Simulation summary

| Compound | Symmetry | Theory | Result | lab value |
|---|---|---|---|---|
| KAg₂VS₄ (potassium silver vanadium sulfide) | Pma2, #28 | r2SCAN+rVV10 | enthalpy of formation -0.8 eV atom⁻¹ | - |
| MnAg₇O₂ (manganese silver oxide) | C2/m, #12 | r²SCAN | theoretical density 9.18 g/cm³; E_compound − E_competing phases 30 meV/atom; atomisation energy per atom 3.47 eV atom⁻¹; density of states at the Fermi level 0.31 per eV per atom | - |
| ThNi8BeSi4 | I4/mcm | PBEsol, at 300 K with vibrations | atomic volume at 300 K with phonon contributions (PBEsol) 12.00 Å³/atom | - |
| SrZnPF | P4/nmm | r2SCAN+rVV10 | V/N 18 Å³/atom | volume 18.31 Å³/atom (diffraction) |